Crystal; Space group; System; Theory; Result; measured
hafnium zirconate (HfZrO₄); Cmmm; -; HSE06+BSE; "binding energy of the lowest direct exciton 0.437 eV; refractive index at 589 nm with excitons 2.210"; -
K3H2F; I4/mmm; -; G0W0+BSE; "binding energy of the lowest direct exciton 1.337 eV; energy of the lowest bright exciton 5.846 eV; refractive index at 589 nm with excitons 1.599"; -
aluminium oxide (Al₂O₃); Cmc2₁; biaxially strained by +1% in the (001) plane; HSE06+BSE; "binding energy of the lowest direct exciton 0.936 eV; energy of the lowest bright exciton 4.982 eV; refractive index at 589 nm with excitons 1.649"; "unstrained Al2O3 (R-3c): exciton binding 0.13 eV (from a model of the critical points, by vacuum ultraviolet spectroscopy); unstrained Al2O3 (sapphire, R-3c): refractive index 1.762 (mean index)"
francium barium strontium fluoride Fr₂BaSrF₆; Fm3̄m; +2% biaxial strain in (111), no Poisson relaxation; HSE06+BSE; "binding energy of the lowest direct exciton 1.080 eV; energy of the lowest bright exciton 6.327 eV; refractive index at 589 nm with excitons 1.554"; -
elemental bromine (Br); I4/m; -; HSE06+BSE; binding energy of the lowest direct exciton 1.680 eV; -
CsRbHOCl; P1; -; G0W0+BSE; "binding energy of the lowest direct exciton 1.075 eV; energy of the lowest bright exciton 5.016 eV; refractive index at 589 nm with excitons 1.623"; -
1T-HfS2; P-3m1; -; G0W0+BSE; "binding energy of the lowest direct exciton 0.247 eV; energy of the lowest bright exciton 2.791 eV; refractive index at 589 nm with excitons 3.211"; refractive index 2.49
francium potassium tantalum oxide FrK₂TaO₄; I4̄2m; -; HSE06+BSE; "binding energy of the lowest direct exciton 0.934 eV; refractive index at 589 nm with excitons 1.752"; -
Al₄GeO₈; C2/m; -; HSE06+BSE; "binding energy of the lowest direct exciton 0.775 eV; refractive index at 589 nm with excitons 1.778"; -
Sc2HfO5; C2/c; on the lattice of Lu2HfO5; HSE06+BSE; "binding energy of the lowest direct exciton 0.716 eV; energy of the lowest bright exciton 5.153 eV; refractive index at 589 nm with excitons 2.129"; -
lead(II) oxalate (PbC₂O₄); C2/c; -; HSE06+BSE; "binding energy of the lowest direct exciton 1.761 eV; refractive index at 589 nm with excitons 2.020"; -
sodium magnesium vanadium oxide NaMgVO₄; Cmcm; -; HSE06+BSE; "binding energy of the lowest direct exciton 2.079 eV; energy of the lowest bright exciton 3.452 eV; refractive index at 589 nm with excitons 1.944"; -
strontium calcium scandium oxide SrCaSc₄O₈; F4̄3m; biaxially strained by +1.5% in the (110) plane; HSE06+BSE; "binding energy of the lowest direct exciton 0.739 eV; refractive index at 589 nm with excitons 2.042"; -
Li₃NaB₂F₁₀; C2/m; biaxially strained by -0.5% in the (001) plane; G0W0+BSE; "binding energy of the lowest direct exciton 2.218 eV; energy of the lowest bright exciton 10.48 eV; refractive index at 589 nm with excitons 1.319"; -
β-cristobalite silicon dioxide; I4̄2d; +1.6% biaxial strain in (001), no Poisson relaxation; HSE06+BSE; "binding energy of the lowest direct exciton 1.387 eV; refractive index at 589 nm with excitons 1.540"; "unstrained SiO2 (quartz, P3121): refractive index 1.544 (optical frequencies); unstrained SiO2 (α-quartz, P3121): exciton binding energy 0.6 eV (single crystal, approximate, absorption edge minus first exciton peak)"
yttrium oxide YO₂; Immm; -; HSE06+BSE; "binding energy of the lowest direct exciton 2.166 eV; refractive index at 589 nm with excitons 1.999"; -